hexagonal CaMg14Nb in P-6m2, +0.8% isotropic strain within the (0001) plane
functional: r2SCAN+D3(BJ)
density of states within about 0.4 eV of the Fermi level: 0.560 states/eV per atom
energy relative to the unstrained cell: 0.944 meV/atom
mean in-plane stress, positive in tension: 0.804 GPa

HfTa2NbN4 in P-6m2, P-6m2 order with 40% unlike pairs
functional: DFT (PBE)
density of states within about 0.4 eV of the Fermi level: 0.236 states/eV per atom
energy relative to the P3m1 order with 20% unlike pairs: -6.456 meV/atom

Pb4Cd2Se4TeS in Amm2
functional: RPBE
remark: doubtful
density of states within about 0.4 eV of the Fermi level: 0.046 states/eV per atom

monoclinic Zr2NbCN2 in Pm
functional: r2SCAN meta-GGA
density of states within about 0.4 eV of the Fermi level: 0.480 states/eV per atom

beta-copper pyrophosphate in C2/m
functional: DFT (PBE)
density of states within about 0.4 eV of the Fermi level: 0.428 states/eV per atom
largest spin moment on one atom: 0.000 μB

monoclinic ordered NiGe0.125Si0.875 in Pm, +1% isotropic strain within the (100) plane
functional: DFT (PBEsol)
density of states within about 0.4 eV of the Fermi level: 0.273 states/eV per atom
energy relative to the unstrained cell: 2.262 meV/atom
mean in-plane stress, positive in tension: 2.966 GPa

tetragonal Fe5B2P in I4/mcm
functional: DFT-LDA
density of states within about 0.4 eV of the Fermi level: 1.079 states/eV per atom
spin polarisation near the Fermi level: -33.97 %
largest spin moment on one atom: 1.573 μB
expt.: ordered moment = 1.73 μB (tetragonal, for Fe, magnetization)

monoclinic Ga3Al3N5As in Cm
functional: PW91+SOC
density of states within about 0.4 eV of the Fermi level: 0.046 states/eV per atom

C14 Laves phase Fe2Nb in P63/mmc
functional: DFT (PBEsol)
remark: doubtful
density of states within about 0.4 eV of the Fermi level: 1.301 states/eV per atom
largest spin moment on one atom: 0.870 μB

trigonal GeSi5C5Sn in P3m1, +0.5% isotropic strain within the (0001) plane
functional: revTPSS
density of states within about 0.4 eV of the Fermi level: 0.115 states/eV per atom

ZrTi7N4 in Cm, -2% biaxial strain in the (001) plane
functional: PW91
density of states within about 0.4 eV of the Fermi level: 0.537 states/eV per atom
energy relative to the unstrained cell: 9.925 meV/atom
mean in-plane stress, positive in tension: -6.146 GPa

tetragonal Co2Pd3Si10 in I4/mmm, in the unit cell of Co2Ni3Si10
functional: revTPSS
density of states within about 0.4 eV of the Fermi level: 0.149 states/eV per atom